Computed values

Within DFT-LDA, C1 P1 Zr2 (P3̄m1) is found to have a density of electronic states g(E) within roughly 0.2 eV on either side of the Fermi level of 0.575 states/eV per atom and a ⟨v_F⟩ of 3.243 10⁵ m/s.
CsCl-type MgPd (Pm3̄m) (+2% (001) biaxial strain) was studied in DFT (PBEsol), where its density of electronic states g(E) within roughly 0.2 eV on either side of the Fermi level equals 0.325 states/eV per atom, its orientationally averaged unscreened plasma frequency equals 7.334 eV, its in-plane Drude plasma frequency equals 7.952 eV, its ħω_p,c equals 5.905 eV, its (ρλ)_avg over directions equals 9.620 10⁻¹⁶ Ω m² and its basal-plane ρλ equals 8.093 10⁻¹⁶ Ω m².
Within DFT (PBE), C1 N2 Nb1 Ti2 (I4mm) is found to have a density of electronic states g(E) within roughly 0.2 eV on either side of the Fermi level of 0.328 states/eV per atom.
W2RuAl5 (P4/mmm) was studied in LAK, where its density of electronic states g(E) within roughly 0.2 eV on either side of the Fermi level equals 0.506 states/eV per atom.
Within DFT (PBEsol), MAX-phase Ti₂CGa is found to have a density of electronic states g(E) within roughly 0.2 eV on either side of the Fermi level of 0.337 states/eV per atom.
Within DFT (PBEsol), β-Tl is found to have a density of electronic states g(E) within roughly 0.2 eV on either side of the Fermi level of 0.456 states/eV per atom, a ⟨v_F⟩ of 12.51 10⁵ m/s, an isotropic shear modulus μ (Hill approximation) of 7.61 GPa, a VRH-averaged elastic modulus E of 21.33 GPa, an elastic stiffness c11 of 40.83 GPa and an elastic stiffness c12 of 34.21 GPa. When Tl (Im-3m) is measured, the C11 is 43 GPa (at 523 K, by inelastic neutron scattering) and the C12 is 39 GPa (at 523 K, by inelastic neutron scattering). When Tl (P63/mmc) is measured, the shear modulus is 2.71 GPa and the Young's modulus is 8.27 GPa.
TaNbC (P3m1) was studied in DFT (PBE), where its density of electronic states g(E) within roughly 0.2 eV on either side of the Fermi level equals 0.295 states/eV per atom and its ⟨v_F⟩ equals 3.502 10⁵ m/s.
Within LDA+SOC, β-Sn (I4₁/amd) (P = 1 GPa) is found to have a density of electronic states g(E) within roughly 0.2 eV on either side of the Fermi level of 0.442 states/eV per atom and a ⟨v_F⟩ of 13.04 10⁵ m/s.
Ir1 Sc1 Si3 (I4mm) was studied in DFT (PBE), where its density of electronic states g(E) within roughly 0.2 eV on either side of the Fermi level equals 0.318 states/eV per atom.
δ-Al3Ni2 (P-3m1) (at 4 GPa) was studied in DFT (r2SCAN), where its density of electronic states g(E) within roughly 0.2 eV on either side of the Fermi level equals 0.231 states/eV per atom, its orientationally averaged unscreened plasma frequency equals 5.448 eV, its in-plane Drude plasma frequency equals 5.860 eV, its ħω_p,c equals 4.512 eV, its (ρλ)_avg over directions equals 14.04 10⁻¹⁶ Ω m² and its basal-plane ρλ equals 12.09 10⁻¹⁶ Ω m².
Within DFT (PBEsol), Al2 C2 Hf1 W3 (P3m1) is found to have a density of electronic states g(E) within roughly 0.2 eV on either side of the Fermi level of 0.388 states/eV per atom, an isotropic shear modulus μ (Hill approximation) of 124.6 GPa, a VRH-averaged elastic modulus E of 310.2 GPa, an elastic stiffness c11 of 345.2 GPa, an elastic stiffness c12 of 100.1 GPa and an elastic stiffness c13 of 149.3 GPa.
Within DFT (PBEsol), V₂AlC MAX phase (P = 12 GPa) is found to have a density of electronic states g(E) within roughly 0.2 eV on either side of the Fermi level of 0.506 states/eV per atom.